(0001) BiAg3Cl6 surface in R-3, no. 148
functional: DFT (r2SCAN)
surface energy: 0.08 J/m²

CuK4Cl5 in C2/m, no. 12
functional: DFT (r2SCAN)
density: 2.13 g/cm³
cohesive energy: 3.26 eV/atom

(01-11) Ta3NaN4 surface in P-3m1, no. 164
functional: DFT (r2SCAN)
work function: 3.16 eV

MgLi2Cl4 in Cmmm, no. 65
functional: r2SCAN+rVV10
volume: 19.0 Å³ per atom

rosiaite-type nickel antimonate in P-31m, no. 162
functional: r2SCAN+U
largest atomic moment: 1.76 μB
magnetisation: 0.00 T
lead of parallel spins over the best other order: -5 meV per magnetic atom
experiment: NiSb2O6 (P42/mnm): ordered moment 1.6 μB (for Ni, 1.5 K, neutron powder diffraction)

FeTiSb in F-43m, no. 216, compare: mixture
functional: RPBE against the same mixture relaxed again
energy in RPBE above the mixture of its competing phases: -36 meV per atom

Na2Ho2SnGe3Te8 in Pm
functional: r2SCAN+rVV10
remark: 4f moments left out
net moment: 0.00 μB per atom

W7PaInCa23O48 in P1, no. 1
functional: r2SCANh
density: 5.32 g/cm³
energy above competing phases: 30 meV/atom

famatinite Cu3SbS4 in I-42m, (102) surface
functional: r2SCAN+rVV10
work function: 5.41 eV

CsRbIn2Sb2Te2 in P21/c
functional: r2SCAN+rVV10
net moment: 0.00 μB per atom

Cu3AuTiTe4 in P-43m
functional: r2SCANh
energy of formation: -0.34 eV per atom

Pt5Ni3 in P-3m1, no. 164
functional: DFT (r2SCAN)
remark: the magnetic order is undecided
largest atomic moment: 1.07 μB
magnetisation: 0.42 T
size of the spin polarisation at Fermi level: 6 %
lead of parallel spins over the best other order: -1 meV per magnetic atom

Ca4Sr2OF10 in R-3m, no. 166
functional: hybrid DFT (HSE06)
calculated least direct gap: 6.37 eV

(10-10) NiAs-type SnIr surface in P63/mmc, no. 194
functional: the study of adsorption in HSE06 (starting from r2SCAN's structures)
adsorption energy of H by HSE06: -0.83 eV
adsorption energy of CO by HSE06: -1.99 eV
adsorption energy of H less that of CO by HSE06: 1.16 eV

Sc2Zn8Mg29O40 in Pmm2, no. 25
functional: DFT (r2SCAN)
density: 4.30 g/cm³
energy above competing phases: 44 meV/atom
cohesive energy: 5.03 eV/atom

Sc2GdK3O6 in C2/m, no. 12
functional: an estimate of Ce³⁺'s light (r2SCAN+U ΔSCF and a learned potential's force constants, scaled to measurement)
estimated energy of Ce³⁺'s 5d-4f emission: 1.79 eV

Ag2Ca5Sb in I4/mcm, no. 140
functional: r2SCAN+rVV10
energy of formation: -0.52 eV per atom

PaO2(OH)·3H2O in P-1, no. 2
functional: r2SCAN+rVV10
volume: 9.1 Å³ per atom

Cu2Al2Te3Se in C2
functional: r2SCAN+rVV10
binding energy of a hydrogen-like donor: 26.1 meV
orbital radius of a hydrogen-like donor: 27.8 Å
static permittivity that screens a point charge: 9.9

SnCaTeO6 in Pna21, no. 33
functional: r2SCAN+U, scaled to measurement
energy of Mn²⁺'s emission from r2SCAN+U: 2.10 eV

thallium(I) tungstate (Tl2WO4) in P-1, no. 2
functional: r2SCAN+rVV10
density: 9.34 g/cm³
energy above competing phases: -20 meV/atom
cohesive energy: 5.25 eV/atom
experiment: Tl2WO4 (hexagonal): density 7.854 g/cm³

(11-23) Al3WSc2 surface in R-3m, no. 166
functional: DFT (r2SCAN)
surface energy: 1.81 J/m²

Au3Cs4 in R-3m, no. 166
functional: vdW-DF-cx
remark: the magnetic order is undecided
largest atomic moment: 0.03 μB
magnetisation: 0.02 T
size of the spin polarisation at Fermi level: 5 %

WSiP3 in R3m, no. 160
functional: DFT (r2SCAN)
volume: 18.3 Å³ per atom